We ran HSE on NaHg2TaF8 (space group P2/m) and found that its energy of formation is -2.67 eV/atom.
We ran r²SCAN on HgIr2S4 (space group Fd-3m) and found that its net moment is 0.00 μB/atom.
We ran r²SCAN on Cs2MoO4 (space group Pnma) and found that its volume is 27.1 Å³/atom. Measurements on it find a volume of 23.15 Å³/atom (diffraction).
When KNbS2 (space group P63/mmc) is calculated with HSE, the calculated least direct gap is 1.59 eV.